Computed values

- cubic LiTlTe in F-43m: r2SCAN+rVV10 (remark: without LO-TO splitting) highest zone-center phonon 229 cm⁻¹
- Sb2S3 in P21/m: r2SCAN+rVV10 (remark: without LO-TO splitting) highest zone-center phonon 350 cm⁻¹
- rhombohedral Sn3(PO4)F3 in R3: r2SCAN meta-GGA (remark: without LO-TO splitting) highest zone-center phonon 1045 cm⁻¹; vs experiment: highest zone-centre phonon = 1058 cm⁻¹ (powder, FTIR absorption in KBr)
- monoclinic K2Ti2O5 in C2/m: r2SCAN+rVV10 (remark: without LO-TO splitting) highest zone-center phonon 910 cm⁻¹
- cubic NaZnP in P2_13: r2SCAN+rVV10 (remark: without LO-TO splitting) highest zone-center phonon 322 cm⁻¹
- orthorhombic Cu2AsPS2 in C222_1: r2SCAN meta-GGA (remark: without LO-TO splitting) highest zone-center phonon 426 cm⁻¹
- monoclinic BaW2TeO9 in P2_1: r2SCAN meta-GGA (remark: without LO-TO splitting) highest zone-center phonon 951 cm⁻¹
- CsBiTa2O7 in Pmc21: HSE06 hybrid DFT (remark: without LO-TO splitting) highest zone-center phonon 961 cm⁻¹
- tetragonal Tl2CaF4 in I4/mmm: r2SCAN meta-GGA (remark: without LO-TO splitting) highest zone-center phonon 374 cm⁻¹
- orthorhombic Na2SiO3 in Cmc2_1: r2SCAN meta-GGA (remark: without LO-TO splitting) highest zone-center phonon 1022 cm⁻¹
- tetragonal BaLa2ZnO5 in I4/mcm: r2SCAN meta-GGA (remark: without LO-TO splitting) highest zone-center phonon 622 cm⁻¹
- monoclinic Na2PdF4 in P2_1/c: r2SCAN+rVV10 (remark: without LO-TO splitting) highest zone-center phonon 526 cm⁻¹
- tetragonal BaLa2Se4 in I-42d: r2SCAN+rVV10 (remark: without LO-TO splitting) highest zone-center phonon 174 cm⁻¹
- cubic FeTiS in F-43m: r2SCAN meta-GGA (remark: without LO-TO splitting) highest zone-center phonon 314 cm⁻¹
- rhombohedral RbBe2F5 in R32: r2SCAN meta-GGA (remark: without LO-TO splitting) highest zone-center phonon 980 cm⁻¹
- calcium oxyapatite (Ca10O(PO4)6): r2SCAN meta-GGA (remark: without LO-TO splitting) highest zone-center phonon 1137 cm⁻¹